Simulation summary

Q: What does PBE+D3(BJ) give for VW3Se6Te2 in Pm?
A: The formation energy per atom is -0.45 eV per atom.

Q: What does DFT (PBE) give for rocksalt YSb in Fm-3m, #225?
A: The B0 is 61 GPa.
In the lab, it shows a bulk modulus of 58 GPa (synchrotron powder X-ray diffraction under pressure).

Q: What does GW (G0W0 from PBE) give for BC2N in P222_1, #17?
A: The calculated direct band gap is 3.560 eV.

Q: What does DFT (PBE) give for TaNb2N3 in P-3m1, #164?
A: The formation energy per atom is -0.96 eV per atom.

Q: What does DFT (PBEsol) give for HgZnSeTe in R3m (on the lattice of CdZnSeTe) (remark: without LO-TO splitting)?
A: The top zone-centre optical mode is 209 cm⁻¹.

Task: estimate the DFT (PBE) result for Co3Cu3Sn2 in R3m.
Answer: V/N 13.8 Å³ per atom

Task: estimate the DFT (PBE) result for VWO5 in Pmma.
Answer: magnetic moment per atom 0.12 μB/atom

Q: What does DFT (PBEsol) give for YSc2InN4 in I4/mmm, #139 (uniaxial [110] strain of -0.8%) (remark: doubtful)?
A: The reciprocal of the direction-averaged inverse hole effective mass is 0.422 mₑ.

Q: What does DFT (PBE) give for B4N3P in Cm, #8 ((001) biaxial strain, ε = +1.5%)?
A: The reciprocal of the direction-averaged inverse hole effective mass is 0.381 mₑ, the elastic strain energy is 6.477 meV atom⁻¹ and the direction-averaged in-plane stress σip (positive for tension) is 9.102 GPa.

Q: What does GFN1-xTB (tight binding) give for ordered Sn0.125Ge0.625Si0.25 in P3m1, #156 (40% unlike-species pairs, P3m1 ordering)?
A: The V/N is 24.5 Å³ per atom.

Q: What does PBE+SOC give for Hf4ZrC2N3 in Imm2 (-0.5% biaxial strain in the (001) plane)?
A: The electronic density of states near the Fermi level (within about 0.2 eV) is 0.267 states/eV per atom.

Task: estimate the PBE+D3 result for SiS2 in P6_3/mmc, #194 (remark: doubtful: it includes the strain energy of another functional's geometry).
Answer: energy relative to the Ibam phase 542.0 meV atom⁻¹